Simulation summary

Q: What does PBEsol give for ordered NiGe₀.₅Si₀.₅ in Pmm2, no. 25 (+2% (001) biaxial strain) (remark: doubtful)?
A: The energy relative to the unstrained cell is 8.213 meV/atom.

Q: What does r2SCAN give for Ti₅SiN₈ in F-43m, no. 216 (+2% biaxial strain in (001), no Poisson relaxation)?
A: The computed smallest direct gap is 0.677 eV.

Task: estimate the PBE result for α-CsCl in Pm-3m (-0.75% biaxial strain in the (001) plane).
Answer: energy relative to the unstrained cell 0.486 meV/atom and mean in-plane stress, positive in tension -0.276 GPa

Task: estimate the PBEsol result for wurtzite HgSe (at the lattice parameters of CdSe).
Answer: bulk modulus 61 GPa
As measured, unstrained HgSe (F-43m) has a bulk modulus of 50 GPa.

Q: What does TPSS give for FeCoPdNi in Pmmm, no. 47?
A: The computed band gap is 0.00 eV.

Task: estimate the PBE result for NbMoCN in P3m1, no. 156.
Answer: formation energy -0.60 eV/atom

Task: estimate the PBE result for ordered In₀.₂₅Ga₀.₂₅Al₀.₅N in P3m1, no. 156 (uniaxially strained by +2% along [0001]) (remark: doubtful).
Answer: mean electronic relative permittivity 6.021 and long-wavelength refractive index (mean over directions) 2.454

Task: estimate the PBE result for ordered GaAs₀.₆₂₅Sb₀.₃₇₅ in Cm, no. 8 (uniaxially strained by +1.5% along [001]).
Answer: energy relative to the unstrained cell 1.530 meV/atom and uniaxial stress, positive in tension 1.310 GPa

Task: estimate the PBEsol result for MnTi2SnO6 in R3 (+0.5% biaxial strain in the (0001) plane).
Answer: strain normal to the (0001) plane -0.593 %

Task: estimate the PBE result for Nb₂CSi in R-3m, no. 166.
Answer: volume 14.3 Å³/atom

Q: What does PET-OMat-S (machine-learned potential) give for GeSiN2O in Cm (remark: without LO-TO splitting)?
A: The highest zone-center phonon frequency is 968 cm-1.

Task: estimate the PBE+D3(BJ) result for 1T-SnSe₂ (+1% (0001) biaxial strain).
Answer: lattice constant a 3.873 Å, lattice constant c 5.928 Å, density 5.966 g/cm³, mean distance to the nearest neighbour 2.737 Å, shortest distance from Sn to its first shell of neighbours 2.737 Å and longest distance from Sn to its first shell of neighbours 2.737 Å
When unstrained SnSe2 (CdI2 type (C6), P-3m1) is measured, a = 3.811 Å. When unstrained SnSe2 (trigonal, P-3m1) is measured, the density is 6.01 g/cm³.

Q: What does PBE give for 15R-SiC in R3m, no. 160?
A: The volume is 10.5 Å³/atom.
In experiments on SiC (P3m1), the volume is 10.35 Å³/atom (diffraction).

Task: estimate the PBEsol result for AuCuSn₂ in Pmma, no. 51 (strained +4.5% in shear between [100] and [001]).
Answer: density of states within about 0.2 eV of the Fermi level 0.355 states/eV per atom, energy relative to the unstrained cell 4.840 meV/atom and shear stress 1.659 GPa

Task: estimate the PET-MAD-S 1.6 (machine-learned potential) result for LuYOsCu in F-43m, no. 216.
Answer: longitudinal speed of sound in a polycrystal 3.727 km/s, transverse speed of sound in a polycrystal 1.833 km/s and elastic Debye temperature 228.4 K

Q: What does PBE give for In3GaN4 in Amm2 (at 6 GPa)?
A: The computed band gap is 0.00 eV.

Q: What does PBE+D3(BJ) give for GeF₄ in I4/mmm, no. 139?
A: The lowest optical phonon at the zone centre (negative if imaginary) is 119.9 cm⁻¹, the mean electronic relative permittivity is 2.311, the long-wavelength refractive index (mean over directions) is 1.520 and the birefringence (extraordinary less ordinary index) is -0.035.

Task: estimate the WC result for VRu₂NiSi₄ in Pm, no. 6 (at the lattice parameters of HfRu₂NiSi₄).
Answer: spin polarisation near the Fermi level 31.18 % and largest spin moment on one atom 0.841 μB

Task: estimate the PBEsol result for cuprite Cu₂O (+1.2% (110) biaxial strain).
Answer: density 6.261 g/cm³, mean distance to the nearest neighbour 1.834 Å, shortest distance from O to its first shell of neighbours 1.833 Å, longest distance from O to its first shell of neighbours 1.835 Å and strain normal to the (110) plane -2.232 %
In the lab, unstrained Cu2O (cuprite, Pn-3m) shows a density of 6.14 g/cm³ (298 K, specific gravity).

Q: What does optB88-vdW give for YAlO₃ in R32, no. 155 (remark: doubtful)?
A: The hole mass (harmonic mean over directions) is 1.764 m_e.

Q: What does LDA give for PdP₂ in C2/c, no. 15 (+1.5% (001) biaxial strain) (remark: doubtful: the gap is so narrow that the bands may be inverted)?
A: The mean electron effective mass is 0.20 m_e.

Task: estimate the PBEsol result for half-Heusler ZrNiSn in F-43m (-2% biaxial strain in the (001) plane).
Answer: energy relative to the unstrained cell 14.29 meV/atom and mean in-plane stress, positive in tension -6.284 GPa

Task: estimate the PBEsol result for Fe2Se3O9 in P63/m (+1.5% uniaxial strain along [0001]) (remark: not the ground state).
Answer: largest spin moment on one atom 3.931 μB, energy relative to the unstrained cell 0.728 meV/atom and uniaxial stress, positive in tension 1.321 GPa

Q: What does LDA give for Y₂VPO₈ in I-4m2, no. 119?
A: The computed smallest direct gap is 3.205 eV.